Calculated properties

According to LDA, a neutral Ti-site vacancy in triclinic copper titanate (CuTiO3) (P-1, no. 2) (30-atom host supercell) has a calculated gap between filled and empty levels of 0.000 eV.
According to HSE06, Li substituting for Mg in CaMgAg4 (F-43m) (1 in 4) (remark: doubtful: it includes the strain energy of another functional's geometry) has a substitution energy of 0.0 eV.
According to r2SCAN+rVV10, the tetragonal Co3FeSc4(1 0 0) surface (I4/mmm, no. 139) (4.3 Å thick film) has a density of states within about 0.2 eV of the Fermi level of 0.820 states/eV per atom, a spin polarisation near the Fermi level of -42.35 % and a largest spin moment on one atom of 2.595 μB.
According to LDA, the trigonal HgLiCsF6(11-20) surface (P312, no. 149) (5.5 Å thick film) (remark: doubtful: the cells may differ in a second way, such as a distortion that only some of them made, so their differences needn't come from the stated change) has an electron affinity of 7.4 eV.
According to HSE06, neutral antisite Se on the Pb sublattice (next to 5 S and 1 Se) in tetragonal Pb2SSe (P4/nmm, no. 129) (32-atom host supercell) has a calculated widest gap near the Fermi level of 0.202 eV and a calculated gap between filled and empty levels of 0.000 eV. When undoped PbS0.5Se0.5 (alloy, Fm-3m) is measured, the band gap is 0.33 eV (300 K).
According to HSE06, a neutral Si-site vacancy in tetragonal Sc3Si2 (P4/mbm, no. 127) (30-atom simulation cell, Sc-rich chemical potentials) (remark: doubtful: it includes the strain energy of another functional's geometry) has a formation energy of 0.6 eV.
At the r2SCAN+rVV10 level, a vanadium substitutional on Ti in tetragonal InPd6Ti (P4/mmm, no. 123) (on 1 of 4 sublattice sites) shows a density of states within about 0.4 eV of the Fermi level of 0.456 states/eV per atom.
At the HSE06 level, trigonal GaBPSb (P3m1, no. 156) shows a calculated widest gap near the Fermi level of 1.280 eV and a calculated gap between filled and empty levels of 1.280 eV.